1. rutile ZnF2 [P42/mnm]: r2SCAN+rVV10 static dielectric constant 7.5
2. antimonselite (antimony selenide): PBE+D3 static dielectric constant 85.9 [expt.: static permittivity = 110 (at 10 GHz, approximate)]
3. BaNd2Ti3O10 [P2_1/m, No. 11]: r2SCAN+rVV10 (remark: it relaxed far from the starting structure) static dielectric constant 61.7 [expt.: BaNd2Ti3O10 (phase not stated): static permittivity = 60 (ceramic, at 4.2 GHz)]
4. scheelite calcium tungstate: r2SCANh static dielectric constant 10.1 [expt.: static permittivity = 10.7 (powder, microwave permittivity measurement)]
5. α-tin selenide [Pnma, No. 62]: DFT-r2SCAN static dielectric constant 24.9 [expt.: static permittivity = 45 (orthorhombic, distorted NaCl)]
6. tremolite Ca2Mg5Si8O22(OH)2: DFT (LDA) static dielectric constant 6.9 [expt.: static permittivity = 8 (tremolite, 298 K)]
7. alpha-niobium dioxide [I4_1/a, No. 88]: PBE0 static dielectric constant 23.6 [expt.: static permittivity = 17.5 (low-temperature tetragonal, along c, 298 K, IR reflectance oscillator fit)]
8. Ba2TbNbO6 [I4/m]: r2SCAN0 static dielectric constant 38.1 [expt.: Ba(Tb0.5Nb0.5)O3 (alloy): static permittivity = 39 (ceramic, microwave frequency)]
9. scheelite-type BaWO4 [I41/a]: DFT-PBEsol static dielectric constant 9.4 [expt.: static permittivity = 8.1 (scheelite, ceramic, at microwave frequency)]
10. calcium metavanadate (CaV2O6) [C2/m, No. 12]: DFT-r2SCAN static dielectric constant 11.3 [expt.: static permittivity = 10.2 (ceramic, microwave frequency)]
11. 1:2 ordered perovskite barium magnesium niobate: DFT-r2SCAN static dielectric constant 38.2 [expt.: static permittivity = 31 (ceramic, microwave frequency)]
12. cobalt(II) bromide (CoBr2) [P-3m1, No. 164]: PBE+U static dielectric constant 6.0
13. cubic double perovskite barium zinc tungstate: DFT-PBEsol static dielectric constant 33.1 [expt.: static permittivity = 29.1 (ceramic, at 6.8 GHz, sintered at 1330 C)]
14. bismuth germanate (Bi4Ge3O12) [I-43d, No. 220]: revPBE static dielectric constant 16.1 [expt.: static permittivity = 16.4 (eulytite, single crystal, 298 K)]
15. cubic potassium tantalate: DFT (LDA) static dielectric constant 195.0 [expt.: static permittivity = 239 (cubic, 300 K)]
16. BaHo2CuO5 [Pnma]: RPBE static dielectric constant 24.8 [expt.: static permittivity = 15.3 (at 10.48 GHz)]
17. Mg2Si [Fm-3m]: r2SCANh static dielectric constant 19.0 [expt.: static permittivity = 20 (300 K, quoted from Madelung's handbook)]
18. barium nickel tantalate (Ba3NiTa2O9) [P-3m1, No. 164]: DFT (LDA) static dielectric constant 24.9 [expt.: static permittivity = 23 (perovskite, ceramic, microwave, about 7 GHz)]
19. chalcostibite copper antimony disulfide [Pnma, No. 62]: revPBE static dielectric constant 25.0 [expt.: static permittivity = 100 (295 K, at 10 GHz, along chain axis)]
20. monoclinic double perovskite strontium yttrium niobate: revPBE static dielectric constant 43.2 [expt.: static permittivity = 32 (ceramic, microwave frequency)]
21. Be3Al2Si6O18 beryl: RPBE static dielectric constant 5.7 [expt.: static permittivity = 6.75 (beryl)]
22. barium gadolinium niobate double perovskite [I4/m, No. 87]: HSE06+D3 static dielectric constant 40.0 [expt.: static permittivity = 40 (Hakki-Coleman resonator)]
23. bismuth telluroiodide (BiTeI) [P3m1, No. 156]: revPBE (remark: it relaxed far from the starting structure) static dielectric constant 18.2
24. hexagonal perovskite Ba3MgSb2O9: DFT-r2SCAN static dielectric constant 17.1 [expt.: static permittivity = 21.5 (ceramic, at 5.1 GHz)]
25. wolframite-type MgMoO4 [P2/c]: HSE06+D3 static dielectric constant 14.0 [expt.: MgMoO4 (C2/m): static permittivity = 7.07 (ceramic, microwave frequency)]
26. praseodymium aluminate (PrAlO3) [R-3c, No. 167]: DFT-PBEsol static dielectric constant 24.3 [expt.: static permittivity = 25 (approximate)]
27. Bi4O3(BO3)2 [P2_1/c, No. 14]: HSEsol static dielectric constant 48.4
28. zinc-blende copper(I) chloride [F-43m, No. 216]: DFT-PBE static dielectric constant 9.3 [expt.: static permittivity = 7.9 (γ)]
29. sodium sulfate-V: revPBE+D3 static dielectric constant 5.4 [expt.: static permittivity = 7.9 (298 K)]
30. Sr5Nb4O15 [P-3c1, No. 165]: r2SCAN+D4 static dielectric constant 59.8 [expt.: static permittivity = 40 (polycrystal, 93% dense, microwave resonator)]
31. trirutile-type nickel tantalate: r2SCAN+D4, with HSE06's ε∞ static dielectric constant 29.0 [expt.: static permittivity = 25 (ceramic, at microwave frequencies)]
32. β-potassium chromate: PBE+D3 static dielectric constant 7.9 [expt.: static permittivity = 7.31 (291 K, at 63 MHz, powder value converted to compact solid, high-frequency powder measurement)]